1. calcite CaCO₃: MACE-MPA-0 (machine-learned potential) mean atomic volume 12.6 Å3/atom [measured: volume = 12.26 Å³/atom (diffraction)]
2. VNb₂Ta₃AsP₅ [#8]: MACE-MPA-0 (machine-learned potential) bulk modulus B 201 GPa
3. CuAlTe2 [R3m], neutral Cu interstitial, 28-atom cell, from the pure elements: SevenNet-0 (machine-learned potential) defect formation energy 0.72 eV
4. TaScO₄ (010) surface [#2], 10.2 Å slab: MACE-MPA-0 (machine-learned potential) γ_surf 1.63 J/m^2
5. Cu2Sb-type Fe₂As: LDA (remark: doubtful: it includes the strain energy of another functional's geometry) formation energy from the elements -0.05 eV/atom
6. Cu₃Au (112̄0) surface [#166], 8.1 Å slab: PBE (remark: doubtful: the k-mesh, or the interpolation on it, may be too coarse) D(E) averaged from about 0.2 eV below to about 0.2 eV above EF 0.321 states/eV per atom
7. ZrHfSe₂Te₂ [#6], neutral vacancy on the Zr sublattice (V_Zr), simulation box of 24 atoms: PBE+D3(BJ) D(E) averaged from about 0.4 eV below to about 0.4 eV above EF 0.377 states/eV per atom
8. PbEuS₂ [#166]: PBE max. atomic spin moment ms 6.583 μB
9. SnPb₄S₂Se₃ [#166]: PBE formation energy from the elements -0.53 eV/atom
10. MoWO₄ [#8], two-dimensional crystal, 5-layer: HSEsol theoretical energy band gap 1.44 eV
11. In5P4As [R3m], (11-20) surface, 8.5 Å film: PET-OMat-S (machine-learned potential) γ_surf 0.53 J/m^2
12. hcp Cu [P63/mmc], (0001) surface, 19.1 Å film: PBE mean nearest-neighbour (NN) spacing 2.565 Å, height difference between the highest and lowest nuclei in the film 16.91 Å, closest atom–atom distance 2.565 Å
13. 4H-SiC: HSE06 theoretical Eg^dir 4.400 eV [measured: SiC (3C, F-43m): smallest direct gap = 6.0 eV (298 K)]
14. GaIn₂P₃ [#119]: PBE theoretical energy band gap 0.90 eV
15. MgZn3O4 [Cm], (010) surface, 4.9 Å film: LDA theoretical Eg^dir 2.064 eV [measured: MgZn3O4 (alloy, P63mc): band gap = 3.83 eV (film, optical absorption)]
16. NbCrSe₄ [#10], two-dimensional crystal, 2-layer: rev-vdW-DF2 D(E) averaged from about 0.2 eV below to about 0.2 eV above EF 0.429 states/eV per atom, spin polarisation near the Fermi level 11.06 %, max. atomic spin moment ms 2.479 μB